Computed values

crystal & space group & system & method & remark & V/N [A^3/atom] & experimental value \\
\hline
TiNbMoCu & F4̄3m & (001)-plane biaxial strain: -1% & DFT (PBEsol) & - & 15.1 & - \\
La₂Ag & I4/mmm & - & BLYP & - & 33.0 & - \\
Pd5AgTe & P4/mmm & - & PET-OMat-S (machine-learned potential) & - & 17.6 & - \\
Ag₂GaBSSe₃ & P1 & (001)-plane biaxial strain: +2% & MACE-MPA-0 (machine-learned potential) & - & 22.0 & - \\
BaCaNi & P21/m & +2% uniaxial strain along [100] & DFT (PBEsol) & - & 33.2 & - \\
NaScS2 & P-3m1 & - & PET-OMat-S (machine-learned potential) & - & 20.7 & - \\
InAlS₃ & C2/m & - & HSE06+D3(BJ) & - & 22.2 & - \\
Sc2SbBi & P63/mmc & at 4 GPa & vdW-DF3-opt1 & - & 24.3 & - \\
Ag₂GeSiTe₄ & Fmm2 & - & DFT (PBEsol) & - & 29.6 & - \\
Ag3TiRh4 & P4/mmm & - & DFT (PBEsol) & - & 14.8 & - \\
MnCo2Al & Fm-3m & +0.8% biaxial strain in the (001) plane & r2SCAN meta-GGA & - & 11.4 & - \\
CuHg₂BSe₂S₂ & Pmn2₁ & - & r2SCAN meta-GGA & - & 21.0 & - \\
MgAg2GeSe4 & I-42m & - & DFT (PBEsol) & - & 25.3 & - \\
ScAgZnAl & F4̄3m & (001)-plane biaxial strain: +1% & DFT (PBEsol) & - & 16.7 & - \\
HP1-SiS₂ & - & at a pressure of 4 GPa & DFT-LDA & - & 18.6 & SiS2 (I-42d) at ambient pressure: volume 21.34 Å³/atom (diffraction) \\
Ru₂PtAl₃ & Cmmm & - & MS-B86bl & - & 13.5 & - \\
CsRb2Au3P2 & R-3m & - & DFT (PBEsol) & - & 28.7 & - \\
In₃GaSe₃S & Cm & - & DFT-LDA & - & 26.3 & - \\
Ta₂HfW₅ & Pmm2 & - & MS-B86bl & - & 17.0 & - \\
PbGeSi₈ & R3m & - & r2SCAN meta-GGA & - & 22.0 & - \\
IrIn₂ & P6̄2m & - & HSE06 hybrid DFT & - & 19.2 & - \\
Nb₈Al & Fmmm & - & r²SCAN+D3(BJ) & - & 17.5 & - \\
Ba₂Au₂SnAs & P6̄m2 & - & DFT (PBEsol) & - & 28.8 & - \\
ThNBr & P4/nmm & -0.5% biaxial strain in the (001) plane & DFT (PBEsol) & doubtful: it relaxed to a cell whose proportions differ from the given one's by over 8% & 20.6 & - \\